We ran OFR2 on Sr2Ca2Mg2P2BiSb in Cm and found that its formation energy per atom is -1.04 eV/atom.
When Ga2AlCa in Cmcm is calculated with DFT (PBEsol), the density of states within about 0.2 eV of the Fermi energy is 0.378 states/eV per atom.
We ran hybrid DFT (HSE06) on titanium diantimonide in I4/mmm and found that its calculated E_g is 0.00 eV.
We ran DFT-LDA on ScIr2Ga4 in R-3m and found that its density of states within about 0.2 eV of the Fermi energy is 0.487 states/eV per atom.
We ran SG4 on Si7C in Amm2 (on the lattice of Ge7C) and found that its calculated E_g is 0.00 eV.
We ran PET-OMat-S (machine-learned potential) on BiNa2Cs in Fm-3m (remark: without LO-TO splitting) and found that its highest optical phonon frequency at Γ is 117 cm⁻¹.
We ran DFT (r2SCAN) on antifluorite Mg2Ge in Fm-3m and found that its polycrystalline longitudinal elastic wave velocity v_l is 6.272 km/s, its polycrystalline transverse sound velocity is 3.996 km/s and its Debye temperature Θ_D from the average sound velocity is 471.1 K. When it is measured, the Debye temperature is 492 K (from elastic constants measured by sound velocities at 80-300 K).
When Al3InP3As in Pm is calculated with DD-RSH-CAM, the calculated minimum direct band gap is 2.453 eV.
When rock salt cesium fluoride in Fm-3m (+2.25% biaxial strain in the (001) plane, other dimensions held) is calculated with DFT (r2SCAN), the orientationally averaged effective hole mass (harmonic average) is 2.027 m_e, the strain energy is 4.032 meV atom⁻¹ and the mean in-plane stress σ_∥ (positive = tensile) is 1.240 GPa.
We ran hybrid DFT (HSE06) on MoFr2OI5 in I4mm (-4.5% uniaxial strain along [110]) (remark: not the ground state; without LO-TO splitting) and found that its highest optical phonon frequency at Γ is 1025 cm⁻¹.
We ran DFT-LDA on InGa3Al2As6 in Pmm2 and found that its calculated minimum direct band gap is 0.547 eV.
When Cu3Ag2Ta in P4mm is calculated with EAM (force field) (remark: doubtful: it relaxed to a cell whose proportions differ from the given one's by over 8%), the elastic stiffness constant C11 is 200.6 GPa, the elastic stiffness constant C12 is 59.05 GPa, the elastic stiffness constant C13 is 107.3 GPa, the elastic stiffness constant C33 is 128.0 GPa and the elastic stiffness constant C44 is 56.56 GPa.